formula & symmetry & system & measured & method & remark & result \\
\hline
P$_{4}$S$_{3}$Se$_{3}$ & Cm & -2.4% biaxial strain in the (001) plane & - & PBE+D3(BJ) & doubtful & density of states within about 0.2 eV of the Fermi level 0.072 states/eV per atom \\
KLiNb2O6 & R3m & +1.6% biaxial strain in the (0001) plane & - & HSE06@PBE & - & calculated smallest direct gap 3.920 eV \\
Cd$_{2}$SeTe & R3m & - & - & DFT-PBE & - & volume 32.7 Å³ per atom \\
Pb$_{2}$ZnSTe$_{2}$ & P3m1 & - & - & DFT-PBE & without LO-TO splitting & top optical phonon 218 cm⁻¹ \\
HfZr$_{3}$O$_{8}$ & I$\bar{4}$2m & - & - & HSEsol & - & calculated band gap 5.73 eV \\
LaPd2 & P6/mmm & +2% biaxial strain in the (0001) plane & - & DFT-PBEsol & doubtful & energy relative to the unstrained cell 9.579 meV/atom \\
W$_{2}$GeSi$_{3}$ & Cm & - & - & WC & - & calculated band gap 0.00 eV \\
wurtzite SiGe & P6$_{3}$mc & - & - & PET-MAD-S 1.6 (machine-learned potential) & - & energy of formation 0.03 eV per atom \\
Au$_{2}$ZnSnS$_{4}$ & I$\bar{4}$2m & - & - & mBJ & - & calculated band gap 0.15 eV \\
MnFePtNi9 & P3m1 & -1.6% biaxial strain in the (0001) plane & - & DFT-PBEsol & - & strain normal to the (0001) plane 0.981 % \\
Ge$_{2}$Ga$_{2}$Te$_{5}$ & P$\bar{3}$m1 & -0.8% biaxial strain in the (0001) plane & - & DFT-PBEsol & doubtful & density of states within about 0.2 eV of the Fermi level 0.386 states/eV per atom \\
NiAl$_{4}$ & C2/m & at 15 GPa & - & MS2 & - & density of states within about 0.2 eV of the Fermi level 0.329 states/eV per atom \\
Ge$_{3}$C & P$\bar{4}$m2 & - & - & MS2 & doubtful & density of states within about 0.2 eV of the Fermi level 0.071 states/eV per atom \\
TeSnO4 & Cmmm & - & - & PBE+D3 & doubtful: it includes the strain energy of another functional's geometry & energy of formation -1.06 eV per atom \\
HfZrO4 & Pmmn & +2% biaxial strain in the (001) plane & - & GW (G0W0 from PBE) & - & calculated band gap 5.38 eV \\
BN & Fmm2 & - & BN (F-43m): volume = 5.91 Å³/atom (diffraction) & rev-vdW-DF2 & - & volume 8.9 Å³ per atom \\
In$_{8}$P$_{3}$As$_{5}$ & Pm & Pm order with 33% unlike pairs & - & DFT-HSE06 & - & calculated band gap 0.70 eV \\
CuSnO$_{2}$ & P4mm & - & - & DFT-r2SCAN & - & density of states within about 0.2 eV of the Fermi level 0.281 states/eV per atom; mean Fermi velocity 4.548 10⁵ m/s \\
rock-salt HfC & Fm$\bar{3}$m & +1% biaxial strain in the (001) plane & - & DFT-PBEsol & - & lowest optical phonon at the zone centre (negative if imaginary) 420.7 cm⁻¹ \\
Zr$_{4}$Nb$_{2}$CN$_{5}$ & Pm & - & - & DFT-PBE & - & density of states within about 0.4 eV of the Fermi level 0.339 states/eV per atom \\
GeSi2N4 & Imma & - & - & GLLB-SC & - & calculated band gap 3.55 eV \\
tetragonal ZrOS & P4/nmm & +2% biaxial strain in the (001) plane, other dimensions held & - & DFT-PBE & - & calculated smallest direct gap 0.952 eV \\
HfTi & R$\bar{3}$m & - & - & TPSS & - & density of states within about 0.2 eV of the Fermi level 1.590 states/eV per atom; mean Fermi velocity 3.787 10⁵ m/s \\
CrSi & P2$_{1}$3 & - & a = 4.62 Å (B20 (FeSi type)), density = 5.38 g/cm³ (B20) & DFT-PBEsol & - & lattice constant a 4.556 Å; density 5.626 g/cm³; mean distance to the nearest neighbour 2.291 Å; shortest distance from Cr to its first shell of neighbours 2.291 Å; longest distance from Cr to its first shell of neighbours 2.795 Å \\